[HSE06] BaCaZrTiO6 in F-43m, constrained to the BaPbZrTiO6 lattice: computed band gap = 3.86 eV
[PBE0] cuprite (Cu2O): computed band gap = 2.81 eV [lab value: band gap 2.2 eV (0 K)]
[HSE06@PBE] BaAl2ZrO6 in R32, under 3 GPa pressure: computed band gap = 5.04 eV
[HSE06@PBE] CdZn3Te4 in Amm2, +1.6% uniaxial strain along [001]: computed band gap = 1.58 eV
[HSE06@PBE] Ga2Al2GeO8 in Cm: computed band gap = 4.86 eV
[PBE] CaIn in Pm-3m, +2% uniaxial strain along [111]: computed band gap = 0.00 eV
[r2SCAN] TaTiN in P4/nmm, +1% biaxial strain in the (100) plane, other dimensions held: computed band gap = 0.00 eV
[PBE] Bi2Se in P-3m1, under biaxial strain of +3% in the (10-10) plane: computed band gap = 0.00 eV
[PBE] rutile HfO2: computed band gap = 4.06 eV [lab value: HfO2 (amorphous): band gap 5.7 eV (electron energy loss spectroscopy)]
[PBE] Sc4N3F3 in C2, +2% strain applied along the [100] axis: computed band gap = 1.81 eV
[HSE06@PBE] K5CsS6 in Amm2: computed band gap = 2.55 eV
[HSE06] SrCaSn2O6 in Fm-3m, under 7.5 GPa pressure: computed band gap = 4.02 eV
[r2SCAN] W3SnSe6Te2 in P-6m2: computed band gap = 0.00 eV
[PBE0@PBE] C in Ia-3: computed band gap = 4.21 eV [lab value: C (diamond, Fd-3m): band gap 5.5 eV]
[PBE] Cs3LuF3Br3 in R3m, under 1 GPa pressure: computed band gap = 4.26 eV
[PBE] Sn2Ge2SSe3 in Pm: computed band gap = 0.79 eV